{"compound": "Ti3S5Se", "space_group": "R3", "method": "r²SCAN+D3(BJ)-ATM+SOC", "cell volume per atom [Å3/atom]": 19.8}
{"compound": "Ta4AsP7", "space_group": "P1", "method": "DFT (PBEsol)", "cell volume per atom [Å3/atom]": 15.8}
{"compound": "V3PtN", "space_group": "Pm-3m", "method": "GAM", "cell volume per atom [Å3/atom]": 12.2}
{"compound": "PtNiGe2", "space_group": "Pmc21", "method": "vdW-DF-cx", "cell volume per atom [Å3/atom]": 15.0}
{"compound": "Hf2CN", "space_group": "Pmmn", "method": "PET-MAD-S 1.6 (machine-learned potential)", "cell volume per atom [Å3/atom]": 12.1}
{"compound": "MgCdZn2", "space_group": "I4/mmm", "method": "r2SCAN meta-GGA", "cell volume per atom [Å3/atom]": 17.6}
{"compound": "Al2NP", "space_group": "P3m1", "system": "at p = 2.5 GPa", "method": "vdW-DF2", "cell volume per atom [Å3/atom]": 15.9}
{"compound": "Pd3S2", "space_group": "R32", "method": "r²SCAN-L", "cell volume per atom [Å3/atom]": 17.6}
{"compound": "CoSn2", "space_group": "Fm-3m", "system": "+1% biaxial strain in the (001) plane", "method": "SCAN+rVV10", "cell volume per atom [Å3/atom]": 19.2, "expt.": "unstrained CoSn2 (I4/mcm): volume = 18.42 Å³/atom (diffraction)"}
{"compound": "dipotassium tellurate (K2TeO4)", "space_group": "I4/mmm", "method": "DFT (PBEsol)", "cell volume per atom [Å3/atom]": 15.0, "expt.": "K2TeO4 (Pnma): volume = 18.52 Å³/atom (diffraction)"}
{"compound": "SrPb4Se5", "space_group": "Immm", "method": "DFT-LDA", "cell volume per atom [Å3/atom]": 28.0}
{"compound": "rhombohedral C3S", "system": "ε_biax = -3.6% in the (10-10) plane", "method": "DFT (PBEsol)", "cell volume per atom [Å3/atom]": 12.9, "expt.": "unstrained Ca3SiO5 (R3m): volume = 13.10 Å³/atom (diffraction)"}
{"compound": "VMo2S4", "space_group": "C2/m", "method": "r2SCAN meta-GGA", "remark": "not the ground state", "cell volume per atom [Å3/atom]": 16.5, "expt.": "volume = 16.03 Å³/atom (diffraction)"}
{"compound": "Nb10ReNi", "space_group": "I4/mmm", "method": "r²SCAN+rVV10", "cell volume per atom [Å3/atom]": 17.0}
{"compound": "Mg2Zn3Se4Te", "space_group": "Imm2", "system": "at p = 4 GPa", "method": "SevenNet-0 (machine-learned potential)", "cell volume per atom [Å3/atom]": 24.4}
{"compound": "HfNi2Si2", "space_group": "I4/mmm", "system": "at p = 15 GPa", "method": "r²SCAN+rVV10", "cell volume per atom [Å3/atom]": 12.4}
{"compound": "GeH3Cl", "space_group": "Cmc21", "system": "at 4 GPa", "method": "HSE06+D3", "cell volume per atom [Å3/atom]": 12.9}
{"compound": "HfSn2Se6", "space_group": "R-3", "system": "+1.2% [11-20] uniaxial strain", "method": "rev-vdW-DF2", "cell volume per atom [Å3/atom]": 26.6}
{"compound": "NaSr2AsO", "space_group": "P4/mmm", "method": "HSE12s", "cell volume per atom [Å3/atom]": 22.6}
{"compound": "strontium thioaluminate (SrAl2S4)", "space_group": "I422", "method": "r2SCAN meta-GGA", "cell volume per atom [Å3/atom]": 23.6}
{"compound": "RbKBi2F8", "space_group": "C2/m", "method": "BEEF-vdW", "cell volume per atom [Å3/atom]": 19.0}
{"compound": "PdPtGe", "space_group": "F-43m", "method": "DFT (PBEsol)", "cell volume per atom [Å3/atom]": 16.2}
{"compound": "Li2Na2SeTe", "space_group": "P4mm", "method": "DFT-LDA", "cell volume per atom [Å3/atom]": 22.4}
{"compound": "chromium disilicide (CrSi2)", "space_group": "Fddd", "system": "ε_biax = +3% in the (001) plane", "method": "PET-OMat-S (machine-learned potential)", "cell volume per atom [Å3/atom]": 12.3, "expt.": "unstrained CrSi2 (P6422): volume = 12.02 Å³/atom (diffraction)"}